## VZr2Te6 (#12)
r2SCAN+D3(BJ) results
unit-cell edge length a: 14.87 angstrom
unit cell dimension b: 3.930 angstrom
c lattice constant: 9.439 angstrom
ρ: 6.327 g/cm³
average nearest-neighbor distance ⟨dNN⟩: 2.814 angstrom
interaxial angle β in the conventional cell: 108.1 degrees

## Ag2CuAl4 (R3m), Pb substituting for Al (next to 3 Ag, 6 Al and 3 Cu), 1 in 16
DFT (r2SCAN) results
unit-cell edge length a: 2.937 angstrom
c lattice constant: 45.24 angstrom
average of the 12 shortest interatomic distances from the doping site: 2.910 angstrom
ΔV_atom/V_atom: 3.639 %

## Ni8N (#225), Fe replacing Ni (Fe_Ni) (13-fold site), 1/32 substitution
DFT (r2SCAN) results
unit-cell edge length a: 7.156 angstrom
average distance from the dopant site to its nearest neighbor: 1.904 angstrom
ΔV_atom/V_atom: 0.385 %

## Ir2RhTe6 (#12), Sb replacing Ir (Sb_Ir), 1/12 substitution
DFT (r2SCAN) results
unit-cell edge length a: 20.11 angstrom
unit cell dimension b: 4.042 angstrom
c lattice constant: 5.475 angstrom
average of the 6 shortest interatomic distances from the doping site: 2.929 angstrom
ΔV_atom/V_atom: 1.952 %

## Co4TaTi3Si4 (#25)
DFT (PBEsol) results
unit-cell edge length a: 3.350 angstrom
unit cell dimension b: 3.738 angstrom
c lattice constant: 12.17 angstrom
ρ: 7.326 g/cm³
average nearest-neighbor distance ⟨dNN⟩: 2.495 angstrom
Ti–neighbour distance averaged over the 12 closest atoms: 2.612 angstrom

## K2AgVS4 (Fddd)
hybrid DFT (HSE06) results
unit-cell edge length a: 5.844 angstrom
unit cell dimension b: 13.17 angstrom
c lattice constant: 22.48 angstrom
ρ: 2.804 g/cm³
average nearest-neighbor distance ⟨dNN⟩: 2.486 angstrom
shortest interatomic contact: 2.154 angstrom
observed: a = 5.807, b = 12.939, c = 22.296 Å (diffraction, on the paper's own axes)

## Cd2MgSSe2 (#156), Te replacing Se (Te_Se) (next to 3 Cd and 3 Mg), 1/18 substitution
DFT (r2SCAN) results
unit-cell edge length a: 3.928 angstrom
c lattice constant: 9.638 angstrom
average of the 6 shortest interatomic distances from the doping site: 2.906 angstrom
ΔV_atom/V_atom: 0.982 %

## Ni5PdPt2 (#160), Ag replacing Ni (Ag_Ni) (site 1 of 5), 20% Ag substitution
DFT (PBEsol) results
unit-cell edge length a: 2.671 angstrom
c lattice constant: 50.81 angstrom
average of the 12 shortest interatomic distances from the doping site: 2.726 angstrom
ΔV_atom/V_atom: 5.631 %

## Sc5GeS5, (100) film, about 11 Å thick (on the ordered crystal's own axes)
DFT (PBEsol) results
unit-cell edge length a: 5.200 angstrom
unit cell dimension b: 7.339 angstrom
average nearest-neighbor distance ⟨dNN⟩: 2.520 angstrom
out-of-plane distance between the outermost atoms: 9.474 angstrom

## Ge5Si (#2), Al replacing Ge (Al_Ge) (site 5 of 5), 1/20 substitution
DFT (r2SCAN) results
unit-cell edge length a: 3.970 angstrom
unit cell dimension b: 6.910 angstrom
c lattice constant: 10.57 angstrom
average of the 4 shortest interatomic distances from the doping site: 2.448 angstrom
ΔV_atom/V_atom: 0.443 %

## NiAs-type titanium monoselenide (#194)
DFT (r2SCAN) results
unit-cell edge length a: 3.427 angstrom
c lattice constant: 6.746 angstrom
observed: a = 3.566, c = 6.232 Å (NiAs type)

## SnCa6O8 (#225), H replacing O (H_O) (6-fold site), 1/16 substitution
DFT (r2SCAN) results
unit-cell edge length a: 9.594 angstrom
average of the 6 shortest interatomic distances from the doping site: 2.477 angstrom
ΔV_atom/V_atom: 1.432 %